{"compound": "Mg2CaBr6", "space_group": "P-31m", "method": "HSE06", "theoretical min. direct gap [eV]": 5.50}
{"compound": "VTiLi2O4", "space_group": "P2/m", "method": "r2SCAN+U", "ρ_calc [g/cm³]": 4.04, "energy relative to the most stable decomposition products [meV atom⁻¹]": 11}
{"compound": "YOBr", "space_group": "R-3m", "system": "temperature: 300", "method": "r2SCAN+rVV10", "vdW-corrected r2SCAN phonon thermal conductivity κph in the direction of best heat conduction at 300 K [W/(m K)]": 15.5, "isotope-pure κph at T = 300 K, averaged over directions (BTE, r2SCAN) [W/(m K)]": 10.98, "four-phonon (4ph) share of scattering among the phonons responsible for heat transport at 300 K from the Peierls–Boltzmann equation in r2SCAN [%]": 5, "phonon mean free path at 50% cumulative lattice thermal conductivity at 300 K (BTE, r2SCAN) [nm]": 58.1}
{"compound": "Na2SbAsSe4", "space_group": "P1", "method": "r2SCAN+rVV10", "ρ_calc [g/cm³]": 4.37, "energy relative to the most stable decomposition products [meV atom⁻¹]": 9, "energy of cohesion [eV/atom]": 3.05}
{"compound": "Mg2BaSb2", "space_group": "P-3m1", "system": "temperature: 600, carriers: holes, doping: 19", "method": "phonons at Γ and the response to a field (r2SCAN+rVV10)", "static relative permittivity supplied to AMSET": 14.3, "effective polar optical phonon energy [meV]": 21}
{"compound": "Mg2LiNaAs2", "space_group": "P4/nmm", "method": "r2SCAN", "r2SCAN electronic dielectric constant": 6.62}
{"compound": "Sn2ZrO6", "space_group": "Pnnm", "method": "r2SCAN", "magnetic moment per atom [μB per atom]": 0.00}
{"compound": "K2TeSe2", "space_group": "Imm2", "method": "r2SCAN", "ρ_calc [g/cm³]": 3.80, "energy relative to the most stable decomposition products [meV atom⁻¹]": -16, "energy of cohesion [eV/atom]": 2.76}
{"compound": "HfSrSeS2", "space_group": "Pnma", "method": "r2SCAN+rVV10", "energy relative to the most stable decomposition products [meV atom⁻¹]": 0}
{"compound": "ThCuPO", "space_group": "R-3m", "system": "neutral Cu vacancy", "method": "r2SCAN", "vacancy-induced change in total magnetic moment [μB]": 0.00}
{"compound": "Mg2Ba", "space_group": "Fd-3m", "method": "r2SCAN+rVV10", "average volume per atom [A^3/atom]": 33.8, "experimental value": "Mg2Ba (P63/mmc): volume = 34.16 Å³/atom (diffraction)"}
{"compound": "chalcopyrite ZnSiAs2", "space_group": "I-42d", "method": "r2SCAN, of the electrons alone, at long wavelengths", "birefringence δ": 0.032, "n": 3.310, "experimental value": "refractive index = 3.1 (experimental value quoted from a compilation)"}
{"compound": "W4Sr7O19", "space_group": "C2", "method": "r2SCAN", "magnetic moment per atom [μB per atom]": 0.00}
{"compound": "CdVO6P", "space_group": "P1", "method": "at 0 K, r2SCAN", "max. clamped EO coefficient rij [pm/V]": 8.90, "clamped (n³r)_max [pm/V]": 63.5, "highest ratio of constant-strain n³r to relative permittivity along the field [pm/V]": 7.13}
{"compound": "NaAsSe2", "space_group": "Cc", "method": "a fit to the RPA's screening (on r2SCAN's bands)", "range-separation parameter [Å⁻¹]": 1.14}
{"compound": "SiAs", "space_group": "P63/mmc", "method": "r2SCAN+rVV10", "ρ_calc [g/cm³]": 3.73, "energy relative to the most stable decomposition products [meV atom⁻¹]": 15, "energy of cohesion [eV/atom]": 4.04, "experimental value": "SiAs (C2/m): density = 3.76 g/cm³"}
{"compound": "Bi2SrTe4", "space_group": "R-3m", "method": "LDA", "average volume per atom [A^3/atom]": 33.5}
{"compound": "Ni2PrGe2", "space_group": "I4/mmm", "method": "r2SCAN", "average volume per atom [A^3/atom]": 16.9, "experimental value": "volume = 16.77 Å³/atom (diffraction)"}
{"compound": "SnRhMgLi", "space_group": "F-43m", "method": "linear response in PBEsol", "electron-phonon coupling constant": 0.34}
{"compound": "beta-GaInO3", "method": "HSE06", "magnetic moment per atom [μB per atom]": 0.00}
{"compound": "Cu2BaSb2", "space_group": "I4/mmm", "method": "r2SCAN", "average volume per atom [A^3/atom]": 24.2}
{"compound": "BaInSn4", "space_group": "P6/mmm", "method": "PBEsol", "average volume per atom [A^3/atom]": 29.1}
{"compound": "ReRhAs2Te2", "space_group": "P2_1", "method": "r2SCAN", "average volume per atom [A^3/atom]": 20.5}
{"compound": "Ca4NCl5", "space_group": "C2/m", "method": "r2SCAN", "ρ_calc [g/cm³]": 2.44, "energy relative to the most stable decomposition products [meV atom⁻¹]": 33, "energy of cohesion [eV/atom]": 4.30}
{"compound": "Ga2Sr", "space_group": "P6/mmm", "method": "r2SCAN", "E_f [eV/atom]": -0.60}
{"compound": "Sn3Zr5Si", "space_group": "P6_3/mcm", "method": "a learned potential, quasi-harmonic to first order, on a structure that the potential relaxed and DFT didn't", "αL (directional avg., 300 K, ML potential) [10⁻⁶/K]": 8.3, "average linear CTE (300–1000 K, MLIP) [10⁻⁶/K]": 8.7, "average Grüneisen parameter at 300 K from a machine-learning potential": 1.61, "thermal pressure coefficient at 300 K from a machine-learning potential [MPa/K]": 3.00, "αa(300 K) from a machine-learned interatomic potential [10⁻⁶/K]": 7.4, "linear thermal expansivity parallel to b at T = 300 K (machine-learned force field) [10⁻⁶/K]": 7.4}
{"compound": "Al6Re", "space_group": "Cmcm", "method": "PBE", "ρ_calc [g/cm³]": 5.04, "energy relative to the most stable decomposition products [meV atom⁻¹]": 7, "energy of cohesion [eV/atom]": 4.26, "DOS(EF) [per eV per atom]": 0.21, "experimental value": "density = 5.1 g/cm³ (X-ray)"}
{"compound": "SnCu2SrSe4", "space_group": "Ama2", "method": "r2SCAN+rVV10", "average volume per atom [A^3/atom]": 24.6}
{"compound": "foordite (Nb2SnO6)", "method": "r2SCAN with independent particles and HSE06's gap", "independent-particle electronic dielectric constant": 5.94, "variation of the optical absorption onset with polarisation [eV]": 0.22, "theoretical maximum solar cell efficiency for a film 500 nm thick [%]": 9.3, "optical absorption coefficient α at 589 nm [per μm]": 0.00}
{"compound": "SrB2H6", "space_group": "R3m", "method": "HSE06", "theoretical min. direct gap [eV]": 5.64}
{"compound": "Ti5Hf2ScN8", "space_group": "I4/mmm", "method": "r2SCAN", "ρ_calc [g/cm³]": 7.59, "energy relative to the most stable decomposition products [meV atom⁻¹]": 40, "energy of cohesion [eV/atom]": 6.85, "DOS(EF) [per eV per atom]": 0.42}
{"compound": "Sr2AsCl", "space_group": "I41/amd", "method": "G0W0@r2SCAN (with r2SCAN's spin-orbit coupling added)", "theoretical min. direct gap (G0W0, incl. SOC) [eV]": 2.48, "theoretical energy difference between the lowest direct and fundamental quasiparticle gaps (G₀W₀ including spin–orbit coupling) [eV]": 0.02}